First-principles data

Calculations on ordered Sn0.5Ge0.5O2 (No. 65) ([010] axis strained uniaxially by +1.5%) with PBE (remark: without LO-TO splitting) yield a highest zone-center phonon of 728 cm-1.
Calculations on Fe1 Sn8 Zn1 (No. 21) with PET-OMat-S (machine-learned potential) (remark: without LO-TO splitting) yield a highest zone-center phonon of 203 cm-1.
Calculations on HgZnS2 (P3m1) (-3.6% biaxial strain in the (0001) plane, other dimensions held) with PBEsol (remark: without LO-TO splitting) yield a highest zone-center phonon of 361 cm-1.
Calculations on S1 Se1 Te2 Zn4 (No. 111) with PET-OMat-S+D3(BJ) (machine-learned potential) (remark: without LO-TO splitting) yield a highest zone-center phonon of 265 cm-1.
With PBEsol, we obtain for ordered In0.5Al0.5N (No. 31) (remark: without LO-TO splitting) a highest zone-center phonon of 721 cm-1.
Calculations on Ge1 Si2 (No. 44) (-0.8% biaxial strain parallel to (001)) with PET-OMAD-S (machine-learned potential) (remark: without LO-TO splitting) yield a highest zone-center phonon of 480 cm-1.
In experiments on CuBr (F-43m), the highest zone-centre phonon is 138 cm⁻¹ (single crystal, 80 K, Raman). With GFN1-xTB (tight binding), we obtain for γ-CuBr (No. 216) (remark: without LO-TO splitting) a highest zone-center phonon of 169 cm-1.
Calculations on delta1-MoN ([1-100] axis strained uniaxially by +1%) with r2SCAN (remark: without LO-TO splitting) yield a highest zone-center phonon of 493 cm-1.
With PBE, we obtain for LiCuS (P63/mmc) (+3% biaxial strain in the (0001) plane, other dimensions held) (remark: without LO-TO splitting) a highest zone-center phonon of 331 cm-1.
With PET-OMat-S (machine-learned potential), we obtain for WMoO6 (Fm-3m) (remark: without LO-TO splitting) a highest zone-center phonon of 964 cm-1.
Calculations on hcp Rh ([11-20] axis strained uniaxially by +1.6%) with MEAM (force field) (remark: without LO-TO splitting) yield a highest zone-center phonon of 319 cm-1.
As measured, Ge1 O4 Zr1 (I41/a) has a highest zone-centre phonon of 802 cm⁻¹ (powder, Raman spectroscopy). With rigid-ion Morse (force field), we obtain for Ge1 O4 Zr1 (No. 166) (remark: without LO-TO splitting) a highest zone-center phonon of 1060 cm-1.
With MACE-MPA-0 (machine-learned potential), we obtain for B1 Fe1 Hf1 (No. 189) (remark: without LO-TO splitting) a highest zone-center phonon of 464 cm-1.
With PBE, we obtain for 2H-Ag (-1.2% biaxial strain parallel to (0001)) (remark: without LO-TO splitting) a highest zone-center phonon of 156 cm-1.
Calculations on Ge2 Si1 Zr1 (No. 160) with PET-OMat-S (machine-learned potential) (remark: without LO-TO splitting) yield a highest zone-center phonon of 323 cm-1.
Calculations on Fe4 Ni1 (No. 139) with PET-OMat-S (machine-learned potential) (remark: without LO-TO splitting) yield a highest zone-center phonon of 280 cm-1.